Within PET-OMat-S (machine-learned potential), FeCu (P4/mmm) (remark: without LO-TO splitting) is found to have a highest phonon wavenumber at q = 0 (without LO–TO splitting) of 289 cm^-1.
TlGa3AlP5 (R3m) was studied in SCAN (remark: doubtful: it includes the strain energy of another functional's geometry), where its ΔEf equals -0.35 eV per atom.
YScIn2N4 (Cm) was studied in PET-OMAD-S (machine-learned potential), where its ΔEf equals -0.88 eV per atom.
Within DFT (PBEsol), CaLiSi (P4/nmm) is found to have a near-Fermi-level density of states (DOS, window half-width ≈ 0.2 eV) of 0.489 states/eV per atom.
Rb2LiBiCl6 (P4/mmm) was studied in revPBE, where its average electron effective mass equals 0.22 m_0.
Within DFT (PBE), Ag3InGa2C3 (P-62m) (remark: doubtful) is found to have a near-Fermi-level density of states (DOS, window half-width ≈ 0.2 eV) of 0.120 states/eV per atom.
Within PET-OMat-S+D3(BJ) (machine-learned potential), rutile magnesium fluoride (remark: without LO-TO splitting) is found to have a highest phonon wavenumber at q = 0 (without LO–TO splitting) of 507 cm^-1. Experimentally, it has a highest zone-centre phonon of 511.2 cm⁻¹ (rutile, single crystal, 300 K, Raman spectroscopy).
A 2D slab of arsenic (As) was studied in revTPSS, where its ionization energy equals 4.35 eV.
Within optB86b-vdW, calcium trisulfide (CaS3) (Pmm2) (under an applied pressure of 1 GPa) (remark: doubtful: the k-mesh, or the interpolation on it, may be too coarse) is found to have a volume of 20.9 Å³/atom.
Within DFT (PBE), Cd2HgS2Se (P3m1) (+1.6% biaxial strain in the (0001) plane, other dimensions held) is found to have a mean distance to the closest neighbouring atom of 2.620 angstrom, a shortest S–X distance (X in the first shell) of 2.590 angstrom and a first-shell S bond distance (max.) of 2.619 angstrom.
Within PBE0@PBE, MgPbN2 (R-3m) is found to have a calculated bandgap of 1.54 eV.
stishovite (silicon dioxide) was studied in DFT (PBE), where its volume equals 8.0 Å³/atom. As measured, it has a volume of 7.75 Å³/atom (diffraction).
AlBN2 (P3m1) (-2.4% equibiaxial strain in (0001)) was studied in PW91, where its average high-frequency dielectric constant equals 4.894.
Within Stillinger-Weber (force field), Zn5Se2Te3 (I-4m2) (+3% uniaxial strain along [001], other dimensions held) is found to have an E(ε) − E(0) of 6.768 meV atom⁻¹ and a uniaxial stress (+ tensile, − compressive) of 2.755 GPa.
Within DFT (PBE), cubic PbZrO3 (Pm-3m) is found to have a volume of 14.7 Å³/atom. In the lab, PbZrO3 (Pbam) shows a volume of 14.25 Å³/atom (300 K, diffraction).
ordered NiGe0.5Si0.5 (Pmn2_1) was studied in DFT (PBE), where its near-Fermi-level density of states (DOS, window half-width ≈ 0.2 eV) equals 0.288 states/eV per atom.
Gd2SeP (R-3m) (+1.5% equibiaxial strain in (0001)) was studied in DFT (PBE), where its Fermi velocity averaged over the Fermi surface equals 3.862 10⁵ m/s and its max. atomic spin moment ms equals 6.928 μB.
Zr4Al3C6 (P6_3/mmc) (+1.5% [0001] uniaxial strain) was studied in DFT (PBEsol), where its near-Fermi-level density of states (DOS, window half-width ≈ 0.4 eV) equals 0.099 states/eV per atom, its E(ε) − E(0) equals 2.753 meV atom⁻¹ and its uniaxial stress (+ tensile, − compressive) equals 5.026 GPa.
Within DFT (PBE), Nb2AlC MAX phase (P6_3/mmc) (+1.6% equibiaxial strain in (11-20)) is found to have a near-Fermi-level density of states (DOS, window half-width ≈ 0.2 eV) of 0.411 states/eV per atom.
Cu5As (R32) was studied in SevenNet-l3i5 (machine-learned potential), where its frequency of the lowest Γ-point optical mode (negative values denote imaginary frequencies) equals 81.24 cm^-1.
Within DFT (PBEsol), Ce2SnO6 (P-3m1) is found to have a calculated bandgap of 1.55 eV.
Cs3ZnCl5 (I4/mcm) (-3% uniaxial strain along [110]) was studied in DFT (PBEsol), where its average electron effective mass equals 0.42 m_0.
Within DFT (r2SCAN), Fe7Co4Pd3 (P4/mmm) is found to have a magnetization M of 2.12 μB/atom.
Within DFT (LDA), ordered Cd0.2Hg0.8S (I-4m2) (remark: without LO-TO splitting) is found to have a highest phonon wavenumber at q = 0 (without LO–TO splitting) of 297 cm^-1.
β-tungsten diphosphide was studied in DFT (LDA), where its a equals 3.133 angstrom, its lattice constant b equals 11.08 angstrom, its unit-cell parameter c equals 4.934 angstrom, its volumetric mass density equals 9.533 g/cc, its mean distance to the closest neighbouring atom equals 2.256 angstrom and its shortest W–X distance (X in the first shell) equals 2.461 angstrom. In the lab, it shows a = 3.168, b = 11.165, c = 4.975 Å (295 K, X-ray diffraction, on the paper's own axes) and a density of 9.17 g/cm³ (MoP2 type).
Within DFT (PBEsol), Cr4Sn2CN (P-3m1) is found to have a volumetric mass density of 7.886 g/cc, a mean distance to the closest neighbouring atom of 2.181 angstrom, an a of 3.046 angstrom, a unit-cell parameter c of 12.35 angstrom and an average distance from the Cr site to its 3 nearest neighbors of 1.978 angstrom.
In2Ga2SbBi3 (Pm) (-1.2% equibiaxial strain in (001)) was studied in DFT (PBEsol), where its first-shell Ga bond distance (max.) equals 2.998 angstrom and its strain along the (001) plane normal equals 1.805 %.
BiNbAs2Cl2 (P-6m2) was studied in PBE+D3(BJ), where its a equals 3.161 angstrom, its unit-cell parameter c equals 14.98 angstrom, its volumetric mass density equals 6.693 g/cc and its mean distance to the closest neighbouring atom equals 2.850 angstrom.
A 2D slab of WSeTe (uniaxial strain εxx = +1.5%, x ∥ shortest lattice vector) was studied in Stillinger-Weber (force field), where its E(ε) − E(0) equals 2.405 meV atom⁻¹ and its 2D uniaxial stress σ (positive in tension) equals 1.502 N/m.
Within PBE+D3(BJ), CuAu-ordered In0.5Ga0.5Sb (+1% equibiaxial strain in (001), other strain components zero) is found to have a frequency of the lowest Γ-point optical mode (negative values denote imaginary frequencies) of 40.65 cm^-1.
La2FeAlO6 (I4/m) was studied in MS2, where its near-Fermi-level density of states (DOS, window half-width ≈ 0.2 eV) equals 0.494 states/eV per atom, its spin polarization around the Fermi energy equals -100 % and its max. atomic spin moment ms equals 0.843 μB.
VSeTe (P3m1) (in the NbSeTe lattice) was studied in PBE+D3(BJ), where its magnetization M equals 0.30 μB/atom.